First-principles data

TiZr2S3Se3 [P3m1], on the lattice of HfZr2S3Se3 by r²SCAN+D3(BJ) (remark: without LO-TO splitting) → top optical phonon 329 cm⁻¹
V2Pt3Zn [P4/mmm, #123], +1.5% uniaxial strain along [001], other dimensions held by DFT-HSE06 (remark: without LO-TO splitting) → top optical phonon 305 cm⁻¹
Zr2TaC2 [C2/c] by MACE-MPA-0 (machine-learned potential) (remark: without LO-TO splitting) → top optical phonon 603 cm⁻¹
ScHfSnN [P63mc] by DFT-PBEsol (remark: without LO-TO splitting) → top optical phonon 516 cm⁻¹
Y2ScInN4 [P4/mmm], -0.5% biaxial strain in the (001) plane by BEEF-vdW (remark: without LO-TO splitting) → top optical phonon 472 cm⁻¹
Pb2HgS2Se [P-3m1] by PET-OMAD-S (machine-learned potential) (remark: without LO-TO splitting) → top optical phonon 208 cm⁻¹
YGa2Ge2 [P-3m1] by DFT-PBEsol (remark: without LO-TO splitting) → top optical phonon 225 cm⁻¹
In3Ga2P4Sb [R3m] by PET-OMat-S (machine-learned potential) (remark: without LO-TO splitting) → top optical phonon 340 cm⁻¹
CaO2 [C2/c] by DFT-r2SCAN (remark: without LO-TO splitting) → top optical phonon 892 cm⁻¹
SrCu2Sn2 [C2/m], +2% uniaxial strain along [001], other dimensions held by DFT-r2SCAN (remark: without LO-TO splitting) → top optical phonon 195 cm⁻¹
Pb2ZnO3 [Immm] by DFT-PBEsol (remark: without LO-TO splitting) → top optical phonon 498 cm⁻¹
Zr5V [C2/m, #12] by DFT-r2SCAN (remark: without LO-TO splitting) → top optical phonon 208 cm⁻¹
BaCaMg [I4mm, #107] by PET-OMat-S (machine-learned potential) (remark: without LO-TO splitting) → top optical phonon 168 cm⁻¹
Ga5P4Sb [I-4m2, #119] by DFT-r2SCAN (remark: without LO-TO splitting) → top optical phonon 374 cm⁻¹
MoWSe2Te2 [P3m1, #156] by rVV10 (remark: without LO-TO splitting) → top optical phonon 301 cm⁻¹
Sr2CoZnO2Se2 [P3m1], -1.5% uniaxial strain along [11-20] by DFT-HSE06 (remark: not the ground state; without LO-TO splitting) → top optical phonon 630 cm⁻¹
rock-salt MgSe [Fm-3m], +3.6% uniaxial strain along [001], other dimensions held by r²SCAN+D3(BJ) (remark: without LO-TO splitting) → top optical phonon 198 cm⁻¹
In2GaAlP4 [P3m1, #156], at 2 GPa by PBEsol+SOC (remark: without LO-TO splitting) → top optical phonon 445 cm⁻¹
MgHgS2 [R-3m] by DFT-PBEsol (remark: without LO-TO splitting) → top optical phonon 382 cm⁻¹
CaZnGa2Al [I-4m2, #119], +3% biaxial strain in the (001) plane, other dimensions held by PET-OMAD-S (machine-learned potential) (remark: without LO-TO splitting) → top optical phonon 245 cm⁻¹
La2PtAl [Amm2] by PET-MAD-S 1.6 (machine-learned potential) (remark: without LO-TO splitting) → top optical phonon 253 cm⁻¹
Ba2AgO4 [I4/mmm] by DFT-HSE06 (remark: without LO-TO splitting) → top optical phonon 539 cm⁻¹
gray As [R-3m], -3% uniaxial strain along [11-20] by r²SCAN+D3(BJ) (remark: without LO-TO splitting) → top optical phonon 269 cm⁻¹ [experiment: unstrained As (R-3m): highest zone-centre phonon = 255.7 cm⁻¹ (single crystal, Raman scattering at room temperature)]
MgLa2Y [P4mm], +0.8% biaxial strain in the (001) plane by SOGGA (remark: without LO-TO splitting) → top optical phonon 208 cm⁻¹